DFT results

cubic perovskite BiAlO3 by r2SCAN+SOC => computed Eg^dir 1.904 eV
ordered Sn0.75Ge0.25O2 [No. 121], at p = 15 GPa by PBE0 => computed Eg^dir 4.271 eV
ordered Mo0.75W0.25S2 [No. 44], (010)-plane biaxial strain: +1% by GFN1-xTB (tight binding) (remark: doubtful: it relaxed to a cell whose proportions differ from the given one's by over 8%) => computed Eg^dir 1.136 eV
ordered GeS0.5Se0.5 [No. 31], under uniaxial strain of -1.5% in the [100] direction by LDA (VWN) => computed Eg^dir 0.994 eV; vs measured: unstrained GeS0.5Se0.5 (alloy, Pnma): smallest direct gap = 1.38 eV (polarised absorption and photoreflectance)
AlGa2PAs2 [No. 156], (11-20)-plane biaxial strain: +1.5% by AM05 => computed Eg^dir 0.802 eV
Ag3AsS3 [C2/c] by DFT (LDA) => computed Eg^dir 1.292 eV; vs measured: Ag3AsS3 (R3c): smallest direct gap = 2.17 eV (optical absorption)
ScAl5N6 [R32] by PBE0 => computed Eg^dir 4.718 eV
tetragonal yttrium oxyfluoride [No. 129] by WC => computed Eg^dir 5.204 eV; vs measured: YOF (R-3m): band gap = 7.2 eV (powder)